First-principles data

crystal; space group; system; method; remark; result; measured
Cs2SrCaH6; Fm-3m; -; HSE; -; frequency of the lowest Γ-point optical mode (negative values denote imaginary frequencies) 54.72 cm⁻¹; -
Y2Ni2Sn; Immm, #71; -; SOGGA; -; "density of states N(E) averaged over approximately E_F ± 0.2 eV 0.746 states/eV per atom; unscreened plasma energy averaged over polarisation directions 3.625 eV; direction-averaged resistivity scaling figure of merit (ρ_0λ) 15.15 10⁻¹⁶ Ω m²"; -
marcasite FeTe2; Pnnm; at 3 GPa; r²SCAN; without LO-TO splitting; maximum zone-center phonon frequency (no LO-TO splitting) 282 cm⁻¹; -
Mg2Zn5STe6; R3m, #160; -; PET-OMat-S (machine-learned potential); -; frequency of the lowest Γ-point optical mode (negative values denote imaginary frequencies) 20.33 cm⁻¹; -
ordered Ba0.5Sr0.5Te; R3m, #160; -; PBEsol+D3(BJ); -; ΔE_f -1.80 eV atom⁻¹; -
TiCuAl2; I-4m2; -; r²SCAN; -; "density of states N(E) averaged over approximately E_F ± 0.2 eV 0.711 states/eV per atom; average band velocity magnitude at E_F 4.037 10⁵ m/s; unscreened plasma energy averaged over polarisation directions 4.891 eV; direction-averaged resistivity scaling figure of merit (ρ_0λ) 9.389 10⁻¹⁶ Ω m²"; -
Cs2SrMnI4Br2; I4/mmm, #139; -; HSEsol; -; volume 41.0 A^3/atom; -
LuGaO3; Imma, #74; same cell size and shape as LuAlO3; HSE; -; theoretical band gap E_g 6.20 eV; -
BaS2 (barium disulfide); Immm, #71; -; AM05; -; volume 29.7 A^3/atom; BaS2 (C2/c): volume = 29.04 Å³/atom (diffraction)
In3Ga2AlAs6; P-4m2, #115; -; PET-OMat-S (machine-learned potential); -; "frequency of the lowest Γ-point optical mode (negative values denote imaginary frequencies) 41.19 cm⁻¹; directionally averaged lattice thermal conductivity κ_L at 300 K 14.29 W/m·K; 300 K lattice thermal conductivity (LTC) transverse to the c axis 16.07 W/m·K; κ_L,c(300 K) 10.73 W/m·K; lattice thermal conductivity (κ_xx + κ_yy + κ_zz)/3 at 300 K with one isotope per element 14.34 W/m·K"; -
KSi; P3m1; -; r2SCAN+D3(BJ); -; "D_calc 1.672 g/cm³; ⟨d_NN⟩ 2.848 Å; lattice parameter a 3.951 Å; unit-cell parameter c 9.871 Å; average distance from the K site to the atoms in its nearest-neighbour shell 3.372 Å"; -
Ru2Rh; C2/c, #15; same cell size and shape as Ru2Ni; DFT-LDA; -; density of states N(E) averaged over approximately E_F ± 0.2 eV 0.779 states/eV per atom; -
tetragonal WO3; P4/ncc; +1% biaxial strain in the (001) plane; HSE; doubtful; volume 13.9 A^3/atom; unstrained WO3 (P4/ncc): volume = 13.74 Å³/atom (diffraction)
Zn3CoN; P4/mmm, #123; -2% [001] uniaxial strain; GGA-PBEsol; -; "density of states N(E) averaged over approximately E_F ± 0.2 eV 0.385 states/eV per atom; spin polarization around the Fermi energy 4.93 %; maximum atom-resolved spin moment 0.449 μ_B; strain energy per atom 4.234 meV/atom; uniaxial stress (tension positive) -5.515 GPa"; -
BaAgAl2Si; Imm2, #44; -; GGA-PBEsol; -; "density of states N(E) averaged over approximately E_F ± 0.2 eV 0.256 states/eV per atom; modulus of rigidity (Hill average) 44.48 GPa; aggregate Young's modulus Y (VRH) 109.2 GPa; isotropic Poisson ratio (VRH) 0.228; longitudinal sound velocity v_l (polycrystalline) 5.003 km/s; transverse elastic wave velocity in the polycrystal 2.970 km/s"; -
AgCNS; Cm; -; HSE; -; theoretical band gap E_g 3.38 eV; AgCNS (C2/c): band gap = 3.4 eV (powder, nanostructure, diffuse reflectance)
ordered TaAs1.25P0.75; P1, #1; -; r²SCAN; -; volume 17.2 A^3/atom; -
KAuF6 (potassium hexafluoroaurate); R-3, #148; -; GGA-PBEsol; without LO-TO splitting; maximum zone-center phonon frequency (no LO-TO splitting) 615 cm⁻¹; -
BaPtZnIn; R3m; +1.5% uniaxial strain along [0001], other dimensions held; PET-OMAD-S (machine-learned potential); -; frequency of the lowest Γ-point optical mode (negative values denote imaginary frequencies) 54.28 cm⁻¹; -
Pt3Se4Te2; P3m1, #156; +1.6% [11-20] uniaxial strain, lateral dimensions fixed; DFT-LDA; -; density of states N(E) averaged over approximately E_F ± 0.2 eV 0.344 states/eV per atom; -
ordered ZnS0.5Te0.5; P3m1, #156; biaxial ε_∥ = +1.2%, (11-20) plane; r²SCAN; -; volume 24.3 A^3/atom; -
In3BAs3Sb; Pm, #6; -; PET-MAD-S 1.6 (machine-learned potential); -; frequency of the lowest Γ-point optical mode (negative values denote imaginary frequencies) 33.85 cm⁻¹; -
Ga2NP; P3m1, #156; biaxial ε_∥ = +1.2%, (10-10) plane; GGA-PBEsol; doubtful: the average over energy may be far from the value at the Fermi level itself, and can even change the other way; density of states N(E) averaged over approximately E_F ± 0.2 eV 0.088 states/eV per atom; -
CdPbS2; P4/mmm, #123; -; DFT-LDA; -; "density of states N(E) averaged over approximately E_F ± 0.2 eV 0.162 states/eV per atom; average band velocity magnitude at E_F 6.096 10⁵ m/s"; -
Y3InS6; R3, #146; -; r²SCAN; without LO-TO splitting; maximum zone-center phonon frequency (no LO-TO splitting) 328 cm⁻¹; -
ordered MoS0.5Te1.5; P-3m1, #164; biaxial ε_∥ = -3%, (0001) plane; r2SCAN+rVV10; -; "lattice parameter a 3.341 Å; unit-cell parameter c 28.01 Å; D_calc 7.443 g/cm³; ⟨d_NN⟩ 2.604 Å; minimum first-shell distance around S 2.427 Å; first-shell S bond distance (max.) 2.427 Å"; -
ordered Cd0.2Zn0.8S0.4Se0.6; R3m, #160; -; MACE-MPA-0+D3(BJ) (machine-learned potential); -; volume 22.6 A^3/atom; -
Ti3ZnC; Pm-3m, #221; -; PET-OMat-S (machine-learned potential); -; volume 14.5 A^3/atom; -
AuAlS2; R-3m, #166; -; PET-OMAD-S (machine-learned potential); without LO-TO splitting; maximum zone-center phonon frequency (no LO-TO splitting) 464 cm⁻¹; -
WTa2VC3; R3m; -; GGA-PBEsol; -; volume 11.2 A^3/atom; -
YSO; Cmce; -; GGA-PBEsol; -; "transverse elastic wave velocity in the polycrystal 3.419 km/s; θ_D^el 449.4 K"; -
PtB3; P-6m2, #187; -; GGA-PBEsol; -; volume 8.8 A^3/atom; -